HSE gives Au1 Te3 Zn2 (Cc) a theoretical band gap with spin-orbit coupling of 0.00 eV.
r²SCAN predicts that Nb7 Ta2 Ti3 (Immm) has a theoretical band gap with spin-orbit coupling of 0.00 eV.
HSE predicts that Ca1 Ir1 Y1 (F-43m) has a theoretical band gap with spin-orbit coupling of 0.09 eV.
r2SCAN+rVV10 gives Ho2 In3 Sc1 Te6 (C2/m) (remark: 4f levels left out) a theoretical band gap with spin-orbit coupling of 0.00 eV.
r²SCAN predicts that Ir9 Ti1 Zr2 (P4/mmm) has a theoretical band gap with spin-orbit coupling of 0.00 eV.
r²SCAN gives Hf6 N1 (P-31c) a theoretical band gap with spin-orbit coupling of 0.00 eV.
r2SCAN+rVV10 predicts that GeNb4Te4 (Pbam) has a theoretical band gap with spin-orbit coupling of 0.00 eV.
r2SCAN+U+rVV10 predicts that Ag1 Co1 I4 (I-4) has a theoretical band gap with spin-orbit coupling of 0.00 eV.
r2SCAN+rVV10 predicts that Mn1 S3 Sn1 (Pnma) has a theoretical band gap with spin-orbit coupling of 0.00 eV.
r²SCAN gives BaAg2Sn (R-3m) a theoretical band gap with spin-orbit coupling of 0.00 eV.
r²SCAN predicts that Ni2 Pt1 Ta2 (P4/mbm) has a theoretical band gap with spin-orbit coupling of 0.00 eV.
r²SCAN predicts that Hf2 Nb2 Ru1 (I4/mmm) has a theoretical band gap with spin-orbit coupling of 0.00 eV.
r²SCAN gives Fe1 Sn6 Y2 (Cmmm) a theoretical band gap with spin-orbit coupling of 0.00 eV.
r2SCAN+rVV10 predicts that In1 Te2 Ti1 (P-3m1) has a theoretical band gap with spin-orbit coupling of 0.00 eV.
r²SCAN gives Ir2 La3 Y1 (C2/m) a theoretical band gap with spin-orbit coupling of 0.00 eV.
r²SCAN predicts that Ge1 Hg1 Li2 Pd4 (R-3m) has a theoretical band gap with spin-orbit coupling of 0.00 eV.
HSE gives Cd1 K4 Mg1 Sn2 (P-6m2) a theoretical band gap with spin-orbit coupling of 0.10 eV.
r²SCAN predicts that Na2 Sr2 Tl1 (I4/mmm) has a theoretical band gap with spin-orbit coupling of 0.00 eV.
HSE predicts that In3SbTe2 (I4/mmm) has a theoretical band gap with spin-orbit coupling of 0.00 eV.
r²SCAN predicts that Au4 Ga2 Mg1 Y1 (R-3m) has a theoretical band gap with spin-orbit coupling of 0.00 eV.
HSE gives Bi1 In3 Na4 S8 (R-3m) a theoretical band gap with spin-orbit coupling of 2.00 eV.
HSE predicts that CaAl6(SO4)4(OH)12 (R-3m) has a theoretical band gap with spin-orbit coupling of 7.95 eV.
HSE gives In2 Pd9 Te1 (P4/mmm) a theoretical band gap with spin-orbit coupling of 0.00 eV.
r²SCAN predicts that Cu1 Pd14 W1 (P4/mmm) has a theoretical band gap with spin-orbit coupling of 0.00 eV.
r²SCAN predicts that BaAg2Au2 (I4/mmm) has a theoretical band gap with spin-orbit coupling of 0.00 eV.
r²SCAN predicts that Al1 Sn2 Y1 (P4/mmm) has a theoretical band gap with spin-orbit coupling of 0.00 eV.
r²SCAN predicts that Ta4CuB (P4/mcc) has a theoretical band gap with spin-orbit coupling of 0.00 eV.
r²SCAN predicts that W3NiRh4 (I4/mmm) has a theoretical band gap with spin-orbit coupling of 0.00 eV.
Experiment gives Cu2 Ge2 Yb1 (I4/mmm) a band gap of 0 eV (metallic, no gap). r²SCAN gives Cu2 Ge2 Yb1 (I4/mmm) a theoretical band gap with spin-orbit coupling of 0.00 eV.
r²SCAN gives Ir5 Ru1 Y6 (Immm) a theoretical band gap with spin-orbit coupling of 0.00 eV.
r2SCAN+rVV10 predicts that Al1 Ba2 Mg1 Te5 (Cmc21) has a theoretical band gap with spin-orbit coupling of 0.00 eV.
HSE gives Y5BiSe5 (C2/m) a theoretical band gap with spin-orbit coupling of 0.00 eV.